DFT results

Within DFT-r2SCAN, hexagonal Y₂O₂S (space group P3̄m1, trigonal) is found to have a calculated band gap of 3.41 eV. In the lab, Y2O2S (P-3m1) shows a band gap of 4.6 eV.